Computed values

HfCr2 (space group P63/mmc) by GGA-PBEsol => atomic volume 14 Å^3/atom
Al<sub>2</sub>ScN<sub>3</sub> (space group P6<sub>3</sub>mc), neutral point defect Sc<sub>i</sub>, 48 atoms/cell by GGA-PBEsol => M<sub>tot</sub> per cell 1 μ_B, largest single-site spin moment (m<sub>max</sub>) 0.184 μ_B
In5Al3Te8 (space group C2) by r²SCAN => formation energy per atom -0.4 eV per atom
MoTiN<sub>2</sub> (space group P-6m2), neutral point defect Vac<sub>Mo</sub>, 36 atoms/cell by vdW-DF-cx => D(E) averaged from about 0.4 eV below to about 0.4 eV above E<sub>F</sub> 0.433 states/eV per atom
Ga2AlPAs2 (space group P3m1), (11-20) surface, 6.0 Å film by GGA-PBE => E<sub>surf</sub> 0.7 J/m2
baddeleyite-type TaNO(001) surface, 5.1-Å-thick slab by r²SCAN => theoretical E<sub>g</sub>^dir 2.277 eV; vs observed: bulk TaNO (P21/c): smallest direct gap 2.67 eV (powder, optical)
wurtzite GaN (space group P63mc), (10-10) surface, 11.2 Å film by Tersoff (force field) => E<sub>surf</sub> 1.8 J/m2
SnMg<sub>2</sub>SiN<sub>4</sub>(100) surface (space group I-4), 7.1-Å-thick slab by LDA (remark: doubtful: it includes the strain energy of another functional's geometry) => E<sub>surf</sub> 3.2 J/m2
HfZrSe4 (space group P-3m1), I substituting for Se (site 4 of 4), 1 in 24 by GGA-PBE (remark: doubtful) => M<sub>tot</sub> per cell 0.000 μ_B, largest single-site spin moment (m<sub>max</sub>) 0.000 μ_B
silica (space group Imma), neutral point defect Vac<sub>Si</sub>, 36-atom simulation cell, O-rich chemical potentials by LDA (remark: doubtful: it includes the strain energy of another functional's geometry) => energy of formation 7.9 eV
Ta<sub>2</sub>HfC<sub>3</sub> (space group P-3m1), neutral point defect Vac<sub>Ta</sub> (site 2 of 3), 48 atoms/cell by LDA => D(E) averaged from about 0.4 eV below to about 0.4 eV above E<sub>F</sub> 0.265 states/eV per atom
ZnSiO3 (space group C2/m) by rigid-ion Morse (force field) (remark: doubtful: it relaxed to a cell whose proportions differ from the given one's by over 8%; without LO-TO splitting) => highest-frequency Γ mode without LO–TO splitting 967 cm⁻¹